Calculated properties

Crystal, Space group, Method, Remark, Result, experiment
zero-dimensional perovskite tetracesium lead hexabromide, "R-3c, No. 167", HSEsol, -, volume 41.9 Å³ per atom, "volume 42.74 Å³/atom (293 K, diffraction)"
β-lithium gallate, -, r2SCAN0, "of the electrons alone, at long wavelengths", refractive index 1.70; birefringence 0.0262, "refractive index 1.7343 (single crystal, at 600 nm, least principal value)"